DFT results

1. As1 C2 Ge1 Mo4 in P-6m2: HSE06 hybrid DFT density of states within about 0.2 eV of the Fermi level 0.454 states/eV per atom
2. TiSi2O6 in C2, +2.4% uniaxial strain along [010]: DFT-LDA (remark: doubtful) mean electron mass 5.54 electron masses
3. GaInPAs in Pmm2: TASK theoretical smallest direct gap 1.351 eV
4. As2 Cu2 Ge1 in I-42d: r2SCAN meta-GGA lattice constant a 6.700 Å, lattice constant c 8.283 Å, density 6.245 g/cm³, mean distance to the nearest neighbour 2.399 Å
5. Ba3 S4 Sn1 in Pmm2: r2SCAN meta-GGA mean electron mass 0.69 electron masses
6. As2 Cu1 Mg2 O8 in P-1: r2SCAN meta-GGA (remark: doubtful) mean electron mass 6.07 electron masses
7. MnAl (manganese aluminum) in Imma, spin-unpolarized: DFT (PBEsol) lattice constant a 2.902 Å, lattice constant b 4.066 Å, lattice constant c 16.38 Å, density 5.631 g/cm³, mean distance to the nearest neighbour 2.417 Å [experiment: MnAl (τ (L1_0), P4/mmm): density = 5.2 g/cm³]
8. Au1 Ir3 in P4/mmm: OFR2 energy of formation 0.19 eV per atom
9. S in P3221: GW (G0W0 from PBE) theoretical band gap 3.71 eV [experiment: S (Fddd): band gap = 2.65 eV (298 K)]
10. Pt1 Sr2 Zn1 in R3m: rMS-RPBEl (remark: doubtful: it includes the strain energy of another functional's geometry) energy of formation -0.55 eV per atom
11. Ni1 Sc6 Zn5 in Immm: PET-OMat-S (machine-learned potential) volume 18.3 Å³ per atom
12. Al2 La1 O6 Sc1 in P-3m1, +1% axial strain in the [11-20] direction: HSE06 hybrid DFT theoretical band gap 5.05 eV
13. Mg1 Pb1 Sn1 Te3 in P3m1, +3% uniaxial deformation along [0001], cell otherwise fixed: DFT (PBEsol) energy relative to the unstrained cell 5.691 meV/atom, uniaxial stress, positive in tension 2.017 GPa
14. N1 Ni1 O1 Sc1 in Pmmm: DFT (PBEsol) net moment 0.00 μB per atom
15. Lu2 O7 V2 in Fd-3m, same cell size and shape as Lu2Zr2O7: DFT (PBEsol) net moment 0.18 μB per atom [experiment: Lu2 O7 V2 (Fd-3m): net moment = 0.176 μB/atom (at 5 K, by magnetisation measurements, on a polycrystal)]
16. MgTiO3 (magnesium titanate) in Cmcm: DFT (PBEsol) mean electronic relative permittivity 5.756, long-wavelength refractive index (mean over directions) 2.399 [experiment: MgTiO3 (geikielite (hexagonal), R-3): refractive index = 2.19 (mean index)]